Calculated properties

* Zn3STe2 (space group C222), neutral Zn interstitial, 24-atom cell: HSE06 theoretical maximum gap around the Fermi energy 0.851 eV, theoretical energy gap between occupied and unoccupied states 0.851 eV
* (001) Pb₄CdS₅ surface (space group I4/m, #87), 11.7 Å thin film: PBEsol theoretical electronic band gap 1.35 eV
* (112̄0) RbMgIrCl₆ surface (space group P312, #149), 12.5 Å thin film: HSE06 average distance from each atom to its closest neighbor 2.429 Å, vertical distance between the film's topmost and bottommost nuclei 12.29 Å, shortest interatomic distance 2.239 Å
* Bi₂Se₂Te (space group Cm, #8): rev-vdW-DF2 atomic volume 30.8 Å³ per atom; vs experimental value: Bi2Se2Te (R-3m): volume = 29.43 Å³/atom (diffraction)
* Ca2Ni2Zn (space group Immm), (100) surface, 4.1 Å film: HSE03 average DOS within approximately ±0.2 eV of the Fermi level 0.329 states/eV per atom
* ZrTi2Fe2Cu (space group I4mm): MS2 (remark: doubtful: it includes the strain energy of another functional's geometry) Zr₃Fe₂Cu–Ti₃Fe₂Cu mixing energy (P4/mmm endmembers as reference) 34.61 meV per atom
* HfNb₁₁ (space group C2/m, #12), neutral point defect V_{Nb} (site 3 of 5), 36 atoms per supercell: HSE03 average DOS within approximately ±0.4 eV of the Fermi level 1.177 states/eV per atom
* (010) Y₅S₆ surface (space group C2/m, #12), 11.5 Å thin film: LDA work function φ 3.22 eV